Calculated properties

crystal; space group; system; functional; remark; result; expt.
wurtzite gallium(III) arsenide; P63mc; +1.2% uniaxial strain along [11-20]; PBEsol; -; calculated band gap 0.35 eV; GaAs (phase not stated): band gap = 1.42 eV (approximate, undoped)
bismuth orthotantalate (BiTaO4); Cmmm; started as Cmmm; PBE; -; volume 14.5 Å³ per atom; BiTaO4 (Pnna): volume = 13.72 Å³/atom (diffraction)
ordered Na0.5Li0.5NbS3; R32; -; vdW-DF-C09; -; density of states within about 0.2 eV of the Fermi level 0.132 states/eV per atom; -
ordered CoGe0.5Si0.5; P21/c; -; r2SCAN; -; calculated band gap 0.00 eV; -
hcp gold; -; -; EAM (force field); -; "shear modulus (Hill average) 24.67 GPa; Young's modulus (Hill average) 70.52 GPa; energy relative to the fcc structure 1.05 meV/atom"; "Au (Fm-3m): shear modulus = 27.5 GPa; Au (fcc, Fm-3m): Young's modulus = 80 GPa (298 K)"
aluminium nitride (AlN); P63/mmc; started as NiAs type; PBE; -; calculated band gap 4.77 eV; AlN (adamantine, P63mc): band gap = 6.2 eV (300 K)
BaB2ZrO6; R-3; -; HSEsol; -; calculated smallest direct gap 6.107 eV; -
α-PbO2-type titania; -; +2% biaxial strain in the (100) plane, other dimensions held; GFN1-xTB (tight binding); doubtful; mean electron effective mass 4.43 electron masses; unstrained TiO2 (anatase, I41/amd): electron mass = 1 m_e (single crystal)
BaZrFe4P4; C2/m; -0.8% biaxial strain in the (100) plane; PBE; -; volume 15.0 Å³ per atom; -
TiRuNi2Si8; Cmmm; at 12 GPa; PBEsol; -; density of states within about 0.4 eV of the Fermi level 0.288 states/eV per atom; -
ordered Na0.5Li0.5CuSe; P4mm; -; PBEsol; -; "elastic constant C33 33.98 GPa; elastic constant C44 17.01 GPa; Poisson's ratio (Hill average) 0.284; longitudinal speed of sound in a polycrystal 3.503 km/s; transverse speed of sound in a polycrystal 1.925 km/s; elastic Debye temperature 247.0 K"; -
ordered MoSe0.5S1.5; P3m1; -; LDA; -; hole mass (harmonic mean over directions) 0.796 m_e; -
Ga2NP; P3m1; -; MACE-MPA-0 (machine-learned potential); -; volume 16.1 Å³ per atom; -
Fe4Pd; R-3m; -; EAM (force field); -; "elastic constant C44 60.67 GPa; Poisson's ratio (Hill average) 0.328; longitudinal speed of sound in a polycrystal 5.558 km/s; transverse speed of sound in a polycrystal 2.813 km/s; elastic Debye temperature 408.0 K"; -
ZrO2; Pca21; -3.6% biaxial strain in the (100) plane, other dimensions held; PBE; -; "energy relative to the unstrained cell 44.50 meV/atom; mean in-plane stress, positive in tension -17.12 GPa"; -
ordered Sc0.5In0.5N; P4/mmm; +1% uniaxial strain along [001], other dimensions held; PET-MAD-S 1.6 (machine-learned potential); without LO-TO splitting; highest zone-center phonon frequency 499 cm⁻¹; -
Ge2BiGaSe5; P3m1; -; revTPSS; -; density of states within about 0.2 eV of the Fermi level 0.316 states/eV per atom; -
Ni2NBr; P-6m2; at 10 GPa; PBEsol; -; net magnetic moment 0.06 μB per atom; -
W2MoReSe8; P3m1; -; PBE+D3(BJ); -; formation energy -0.47 eV per atom; -
Ta3S4; C2/m; +2% uniaxial strain along [100]; r2SCAN; -; density of states within about 0.2 eV of the Fermi level 0.385 states/eV per atom; -
RbCaBr2I; Pmma; on the lattice of CsCaBr2I; AM05; without LO-TO splitting; highest zone-center phonon frequency 204 cm⁻¹; -
TiMoN2; P-6m2; +2% biaxial strain in the (0001) plane; r2SCAN; -; "density of states within about 0.2 eV of the Fermi level 0.332 states/eV per atom; mean Fermi velocity 2.043 10⁵ m/s"; -
ordered Sn0.375Ge0.625Se0.875Te0.125; Pm; +1.8% shear strain between [100] and [010]; HSE06@PBE; -; calculated smallest direct gap 1.060 eV; -
ordered Ta0.5Nb0.5C; P-6; -2.4% biaxial strain in the (0001) plane; PET-MAD-S 1.6 (machine-learned potential); -; volume 11.8 Å³ per atom; -
CsCl-type caesium bromide; -; at 3 GPa; PBEsol+D3; -; hole mass (harmonic mean over directions) 0.833 m_e; -
GaSbSeTe2; -; 2D form; PBEsol; -; "mean distance to the nearest neighbour 2.793 Å; height between the outermost atoms 6.766 Å; lattice constant a 4.049 Å; mean distance from the Ga site to its 6 nearest neighbours 2.844 Å"; -
ordered Sc0.75Al0.25N; P-6m2; -; PBEsol; -; bulk modulus 176 GPa; -
B2 LaHg; -; -; PBEsol; -; "density 9.962 g/cm³; mean distance to the nearest neighbour 3.325 Å; lattice constant a 3.839 Å; mean distance from the Hg site to its 8 nearest neighbours 3.325 Å"; a = 3.864 Å (diffraction)
BiSb3SeTe5; R3m; -1.5% uniaxial strain along [1-100]; PET-MAD-S 1.6+D3(BJ) (machine-learned potential); -; "energy relative to the unstrained cell 1.001 meV/atom; uniaxial stress, positive in tension -0.705 GPa"; -
ordered Cd0.8Hg0.2Se0.4Te0.6; Imm2; -1% biaxial strain in the (100) plane; PBE; -; volume 33.8 Å³ per atom; -
ordered PdGe0.5Si0.5; P21/m; +0.75% biaxial strain in the (010) plane; PBEsol; -; volume 15.2 Å³ per atom; -
CoNiCu2; P3m1; -; PBE; -; formation energy 0.05 eV per atom; -